{"formula": "orthorhombic Al₃Cu₆MoTa₂", "sg": "Cmmm", "xc": "DFT (LDA)", "remark": "doubtful: it includes the strain energy of another functional's geometry", "formation energy [eV/atom]": -0.10}
{"formula": "tetragonal Cu₂PtTi", "sg": "P4mm", "xc": "DFT-PBEsol", "lowest optical phonon at the zone centre (negative if imaginary) [cm⁻¹]": 107.6}
{"formula": "rhombohedral As₄BiGa₂In₃", "sg": "R3m", "xc": "PET-OMAD-S (machine-learned potential)", "formation energy [eV/atom]": -0.13}
{"formula": "HfOsCoGa", "sg": "F-43m", "xc": "AM05", "density of states within about 0.2 eV of the Fermi level [states/eV per atom]": 0.262, "mean Fermi velocity [10⁵ m/s]": 2.452}
{"formula": "orthorhombic CuPtRuTa", "sg": "Pmmm", "xc": "DFT-PBEsol", "lowest optical phonon at the zone centre (negative if imaginary) [cm⁻¹]": 104.5, "electron-phonon coupling constant λ": 0.110, "electrons' mean free path at 300 K [nm]": 30.26}
{"formula": "cubic Ba₂GaNbO₆", "sg": "Fm3̄m", "case": "ε_biax = -3% in the (111) plane", "xc": "HSE06+BSE", "binding energy of the lowest direct exciton [eV]": 0.744, "refractive index at 589 nm with excitons": 2.269}
{"formula": "tetragonal Ba₄Hf₃O₁₂Sn", "sg": "P4/mmm", "xc": "DFT-PBEsol", "volume [Å³/atom]": 14.3}
{"formula": "cubic C₃Y₄", "sg": "I4̄3d", "xc": "DFT-PBEsol", "calculated smallest direct gap [eV]": 0.337}
{"formula": "monoclinic O₆PbSnSr₂", "sg": "P2₁/c", "xc": "rev-vdW-DF2", "calculated smallest direct gap [eV]": 1.399}
{"formula": "tetragonal Ag₃BaPb", "sg": "I4mm", "xc": "DFT-PBEsol", "formation energy [eV/atom]": -0.17}
{"formula": "trigonal CuInSe₂", "sg": "P3m1", "xc": "N12", "remark": "without LO-TO splitting", "highest zone-center phonon frequency [cm-1]": 227, "experiment": "CuInSe2 (I-42d): highest zone-centre phonon 212 cm⁻¹ (unpolarised far-infrared reflectivity)"}
{"formula": "tetragonal GeSi₇", "sg": "P4̄m2", "case": "-4.5% strain along the [001] axis, no transverse cell relaxation", "xc": "WC", "energy relative to the unstrained cell [meV/atom]": 19.91, "uniaxial stress, positive in tension [GPa]": -6.857}
{"formula": "monoclinic Ge₄MgO₁₂Zn₃", "sg": "C2", "xc": "DFT-r2SCAN", "density [g/cm³]": 5.255, "mean distance to the nearest neighbour [Å]": 1.799, "lattice constant a [Å]": 9.725, "lattice constant b [Å]": 9.038, "lattice constant c [Å]": 5.179, "β of the conventional cell [°]": 102.6}
{"formula": "tetragonal InPd₆Ti", "sg": "P4/mmm", "xc": "DFT-HSE06", "calculated band gap [eV]": 0.00}
{"formula": "Zr2ZnIn", "sg": "P4/mmm", "xc": "DFT-r2SCAN", "density of states within about 0.4 eV of the Fermi level [states/eV per atom]": 0.786}
{"formula": "CdP₂Si chalcopyrite", "case": "ε_biax = +1% in the (100) plane", "xc": "DFT-PBEsol", "lowest optical phonon at the zone centre (negative if imaginary) [cm⁻¹]": 65.01, "mean electronic relative permittivity": 11.13, "long-wavelength refractive index (mean over directions)": 3.337, "experiment": "unstrained CdP2Si (I-42d): refractive index 3.414 (at 632.8 nm, in the basal plane, 300 K)"}
{"formula": "V2Os", "sg": "P-3m1", "xc": "DFT-r2SCAN", "density [g/cm³]": 12.12, "mean distance to the nearest neighbour [Å]": 2.560, "lattice constant a [Å]": 4.226, "lattice constant c [Å]": 5.178, "mean distance from the V site to its 8 nearest neighbours [Å]": 2.586}
{"formula": "tetragonal AgPdY₂", "sg": "P4/mmm", "case": "ε_biax = +1% in the (110) plane", "xc": "DFT-PBEsol", "volume [Å³/atom]": 22.1}
{"formula": "monoclinic Co₃Fe₈Ni", "sg": "C2/m", "xc": "SevenNet-l3i5 (machine-learned potential)", "volume [Å³/atom]": 11.6}
{"formula": "tetragonal Al₂HfTi", "sg": "P4/mmm", "case": "strained +1.5% in shear between [001] and [110]", "xc": "DFT-HSE06", "remark": "without LO-TO splitting", "highest zone-center phonon frequency [cm-1]": 315}
{"formula": "tetragonal Ni₂PdRuSi₂", "sg": "P4mm", "xc": "DFT-PBEsol", "lowest optical phonon at the zone centre (negative if imaginary) [cm⁻¹]": 135.2, "resistivity from phonons at 300 K (in the basal plane) [μΩ cm]": 56.62, "resistivity from phonons at 300 K (along c) [μΩ cm]": 36.12, "electron-phonon coupling constant λ": 0.230, "electrons' mean free path at 300 K [nm]": 6.085}
{"formula": "monoclinic MoTa₃", "sg": "P2/m", "xc": "DFT-HSE06", "calculated band gap [eV]": 0.00}
{"formula": "orthorhombic Al₄InN₅", "sg": "Imm2", "xc": "DFT-r2SCAN", "remark": "doubtful", "hole mass (harmonic mean over directions) [m_e]": 1.111}
{"formula": "monoclinic Ba₄Bi₃PZn₂", "sg": "Cm", "xc": "DFT-HSE06", "mean distance from the Bi site to its 2 nearest neighbours [Å]": 2.879}